formula	symmetry	case	method	result	measured
lithium sodium fluoride Li$_4$NaF$_5$	No. 139	+1.12% shear strain between [001] and [100]	DFT (PBEsol)	mean distance to the nearest neighbour 1.969 Å; shortest distance from Li to its first shell of neighbours 1.929 Å; longest distance from Li to its first shell of neighbours 2.222 Å	-
defect chalcopyrite HgGa$_2$S$_4$	-	-	DFT (PBEsol)	volume 23 Å³ per atom	volume 22.21 Å³/atom (diffraction)
scandium aluminum oxide ScAlO$_3$	No. 161	-	DFT-LDA	formation energy -3.6 eV per atom	-
6H-ZnS	P63mc	-4.5% biaxial strain in the (0001) plane, other dimensions held	PBE+D3(BJ)+U	calculated smallest direct gap 2.635 eV	unstrained ZnS (6H, P63mc): band gap 3.84 eV
InGa2P3	Imm2	+1% biaxial strain in the (001) plane	DFT (PBEsol)	lattice constant a 3.976 Å; lattice constant b 11.95 Å; lattice constant c 5.541 Å; density 4.380 g/cm³; mean distance to the nearest neighbour 2.389 Å; shortest distance from Ga to its first shell of neighbours 2.362 Å	-
cadmium zinc telluride Cd$_2$ZnTe$_3$	No. 36	-1% biaxial strain in the (010) plane	DFT (PBEsol)	longest distance from Zn to its first shell of neighbours 2.647 Å; strain normal to the (010) plane 0.959 %	-
lanthanum aluminum silicide LaAlSi	No. 109	-	DFT (PBE)	calculated band gap 0.0 eV	-
Na$_4$P$_3$Br$_3$	No. 44	-	HSE06@PBE	calculated smallest direct gap 2.434 eV	-
strontium iron palladium carbide SrFePd$_3$C	No. 62	-	DFT (PBE)	largest spin moment on one atom 2.530 μB	-
tin cadmium oxide SnCdO$_2$	No. 107	-	PBE+D3(BJ)	volume 19 Å³ per atom	-
h-MgO	-	-	DFT (PBE)	density 2.954 g/cm³; mean distance to the nearest neighbour 2.031 Å; lattice constant a 3.517 Å; lattice constant c 4.230 Å; shortest distance from Mg to another atom 2.031 Å	MgO (periclase, Fm-3m): density 3.58 g/cm³ (298 K)
intermetallic AuPb$_2$Ga$_2$	No. 41	-	DFT (PBE)	density 10.09 g/cm³; mean distance to the nearest neighbour 2.823 Å; lattice constant a 6.560 Å; lattice constant b 6.721 Å; lattice constant c 11.21 Å; mean distance from the Ga site to its 4 nearest neighbours 2.766 Å	-